First-principles data

V$_4$InC$_3$ (P6$_3$/mmc, No. 194) (+1.5% biaxial strain in the (0001) plane) was studied in GGA-PBE, where its lattice constant a equals 3.005 angstrom, its c equals 23.21 angstrom, its D$_{calc}$ equals 6.487 g/cm³, its ⟨d$_{NN}$⟩ equals 2.165 angstrom, its shortest V nearest-neighbour distance equals 2.010 angstrom and its longest V–neighbour distance in the first coordination sphere equals 2.118 angstrom. In the lab, SiO2 (P42/mnm) shows an optical gap of 8.75 eV (single crystal, 290 K, optical absorption threshold). stishovite (SiO2) (P42/mnm) was studied in DFT-LDA, where its calculated minimum direct energy gap equals 5.384 eV. Within GGA-PBEsol, CoGa (Pm$\bar{3}$m, No. 221) (on the lattice of CoFe) is found to have a ⟨d$_{NN}$⟩ of 2.367 angstrom and an average nearest-neighbor distance at the 8-coordinate Ga site of 2.367 angstrom. Within MS2, a sheet of InS (-0.75% biaxial strain in its plane) is found to have a calculated minimum direct energy gap of 2.556 eV.